Simulation summary

Ba2PbHfO6 in P4/mmm by MACE-MPA-0 (machine-learned potential) => elastic stiffness coefficient c44 64.52 GPa
fluorite-type lead fluoride, Aea2 (Aba2) before optimization by PBEsol => one-third of the trace of the high-frequency dielectric tensor 3.387, n_avg (long-wavelength limit, mean over directions) 1.840, n_e − n_o 0.000 [experiment: electronic permittivity = 2.9 (fluorite, approximate value), refractive index = 1.754 (cubic, at 750 nm)]
SiSn in I-4m2 by r²SCAN+rVV10 => volume per atom 21 Å^3/atom
dhcp aluminum, (0001)-plane biaxial strain: +1% by revPBE => lowest zone-center optical phonon frequency (negative if imaginary) 78.43 cm^-1
HfN in P63/mmc, at 10 GPa by PET-OMAD-S (machine-learned potential) => volume per atom 11 Å^3/atom [experiment: HfN (Fm-3m) at ambient pressure: volume = 11.53 Å³/atom (diffraction)]
Pb3C2Ge in Cm by PBEsol => DOS near E_F (about ±0.4 eV) 0.295 states/eV per atom
Ge5C3 in P-43m by PBEsol (remark: without LO-TO splitting) => highest phonon wavenumber at q = 0 (without LO–TO splitting) 607 cm^-1
titanium nitride iodide, two-dimensional (2D) nanosheet, uniaxial strain ε_xx = +4%, x ∥ shortest lattice vector by PBE+U => calculated electronic band gap 0.5 eV